r2SCAN+rVV10 run on Rb2S3 (#36) finished: volume = 29.5 Å^3/atom; vs expt.: volume 30.28 Å³/atom (diffraction)
r2SCAN run on V4CN3 (Pm-3m) finished: volume = 8.9 Å^3/atom
r2SCAN run on Lu2InN3 (P-3m1) finished: volume = 13.1 Å^3/atom
optB86b-vdW run on SnTe (R3m) finished: volume = 32.2 Å^3/atom; vs expt.: SnTe (Fm-3m): volume 31.55 Å³/atom (diffraction)
r2SCAN run on Gd2Se4Sn (#43) finished: volume = 29.2 Å^3/atom
r2SCAN run on CuMnO3 (Im-3) finished: volume = 9.6 Å^3/atom
r2SCAN run on zircon-type BO4Ta finished: volume = 8.8 Å^3/atom; vs expt.: volume 8.82 Å³/atom (diffraction)
r2SCAN+rVV10 run on AlMn2O6Rb (#162) finished: volume = 14.0 Å^3/atom